Simulation summary

Ir$_2$NbRh (P4/mmm), Ta$_{\mathrm{Nb}}$, 25% Ta by WC (remark: doubtful: the k-mesh, or the interpolation on it, may be too coarse) => average DOS within approximately ±0.4 eV of the Fermi level 0.462 states/eV per atom
Ag$_3$Sn (P6$_3$/mmc) by PBEsol => average DOS within approximately ±0.4 eV of the Fermi level 0.261 states/eV per atom
CaMg$_3$Sr$_2$, (110) surface slab, about 9 Å thick (on the ordered crystal's own axes), with Y for the outermost Ca by HSE06 => computed band gap 0.00 eV
(101)-oriented scheelite-type yttrium orthovanadate surface, 9.1 Å film by AM05 => ionization potential (IP) 5.82 eV
B2 InRh, Al$_{\mathrm{In}}$, 1 in 16 by LDA => average DOS within approximately ±0.4 eV of the Fermi level 0.516 states/eV per atom
La2Pt2Au (P4/mbm), neutral La vacancy, 30-atom cell, from the pure elements by HSE06 (remark: doubtful: it includes the strain energy of another functional's geometry) => E$_{form}$ 3.89 eV
(110)-oriented GaMoTa$_2$ surface (P4/mmm), 7.0 Å film by PBEsol => E$_{vac}$ − E$_F$ 4.97 eV
CrMg$_6$MnO$_8$ (P4/mmm), neutral V$_{\mathrm{Mg}}$ (site 1 of 3), 32-atom cell, from the pure elements by LDA (remark: doubtful: it includes the strain energy of another functional's geometry) => E$_{form}$ -1.45 eV
(11-20)-oriented CuSnZr surface (P6$_3$mc), 4.4 Å film by r2SCAN => average nearest-neighbor distance ⟨d$_{NN}$⟩ 2.738 Å, z$_{max}$ − z$_{min}$ of the slab's atomic positions 2.901 Å, minimum distance between any two atoms 2.726 Å
CHf$_8$N$_7$ (P2/m), neutral N$_{\mathrm{i}}$, 32-atom cell by HSE06 => average DOS within approximately ±0.4 eV of the Fermi level 0.172 states/eV per atom
KBr$_3$ (potassium tribromide) (P-1) by HSE12 => computed min. direct gap 2.562 eV
FeAl (iron monoaluminide) (Imma), (001) surface, 12.3 Å film by PBEsol+DMFT => computed band gap 0.00 eV [measured: bulk FeAl (Pm-3m): band gap = 0 eV (metallic, no gap)]
RuRhPt2Co2Al6 (I4mm) by SevenNet-0 (machine-learned potential) => enthalpy of formation -0.88 eV per atom
Y9In3N2 (P-3m1), Fe substituting for In (site 2 of 2), 1 in 6 by SCAN+rVV10 (remark: doubtful: the run may have ended in a false, metastable or unconverged electronic or spin state) => average DOS within approximately ±0.4 eV of the Fermi level 0.656 states/eV per atom, spin polarization around the Fermi energy -5.47 %, net μ$_{spin}$ per cell 2.275 μB
CdInLiSe$_3$ (Cm) by vdW-DF-C09 (remark: doubtful) => hole effective mass m$_h$* harmonically averaged over directions 0.390 m_0
SbSeO (C2), sheet, 4 layers by HLE17 => conduction band minimum below the vacuum level 4.71 eV